Simulation summary

As measured, GdPdCd (P-62m) has a = 7.582, c = 3.918 Å (X-ray diffraction). PBEsol gives GdPdCd (P-62m) (remark: doubtful: the k-mesh, or the interpolation on it, may be too coarse) a cell length a of 7.559 Å and a unit-cell edge length c of 3.867 Å.

r2SCAN gives Ga(Ge) in Cu2CdGeSe2Te2 (C2) (1 in every 4 substituted) a cell length a of 12.96 Å, a b of 5.969 Å, a unit-cell edge length c of 5.952 Å, an average distance from the impurity site to the 4 nearest atoms of 2.524 Å and a volumetric strain based on volume per atom of -0.200 %.

PBEsol gives Er substituting for Y in Y2C3N6 (C2/m) (25% Er) a cell length a of 14.11 Å, a b of 3.741 Å, a unit-cell edge length c of 5.211 Å, an average distance from the impurity site to the 7 nearest atoms of 2.402 Å and a volumetric strain based on volume per atom of -0.297 %.

r2SCAN gives Ga8P7As (P3m1) a cell length a of 3.859 Å and a unit-cell edge length c of 25.46 Å.

r2SCAN predicts that Te(P) in B2NP (Pmc21) (1 in every 16 substituted) has a cell length a of 2.919 Å, a b of 5.049 Å, a unit-cell edge length c of 4.803 Å, an average distance from the impurity site to the 4 nearest atoms of 2.134 Å and a volumetric strain based on volume per atom of 1.924 %.

r2SCAN predicts that Li(Zn) (next to 1 S and 3 Se) in MgZnSSe (Cm) (1 in every 8 substituted) has a cell length a of 14.95 Å, a b of 3.947 Å, a unit-cell edge length c of 7.012 Å, an average distance from the impurity site to the 4 nearest atoms of 2.482 Å and a volumetric strain based on volume per atom of 0.035 %.

r2SCAN predicts that Cd(In) in a sheet of InGeS3 (1 in every 8 substituted) has a cell length a of 6.329 Å, a vertical distance between the top and bottom atoms of 3.444 Å, an average distance from the impurity site to the 6 nearest atoms of 2.738 Å and a relative variation of the area per atom of 0.214 %.

r2SCAN gives SrLuF5 (C2/c) a cell length a of 4.259 Å, a b of 15.52 Å, a unit-cell edge length c of 5.622 Å, a density of 6.401 g/cm3, an avg. NN distance rNN of 2.266 Å and a lattice parameter β (conventional cell) of 93.11 deg.

r2SCAN gives LaCoAs2 (C2/m) a cell length a of 5.743 Å, a b of 5.743 Å and a unit-cell edge length c of 10.29 Å.

r2SCAN gives rock salt RuH a cell length a of 3.970 Å.

r2SCAN predicts that Ta(Ca) in Sr2CaAu2 (P4/mbm) (1 in every 6 substituted) has a cell length a of 8.115 Å, a unit-cell edge length c of 4.559 Å, an average distance from the impurity site to the 4 nearest atoms of 2.798 Å and a volumetric strain based on volume per atom of -1.865 %.

r2SCAN gives W(Ba) in NiAs-type BaO (P63/mmc) (1 in every 18 substituted) a cell length a of 3.753 Å, a unit-cell edge length c of 6.526 Å, an average distance from the impurity site to the 6 nearest atoms of 2.175 Å and a volumetric strain based on volume per atom of -3.129 %.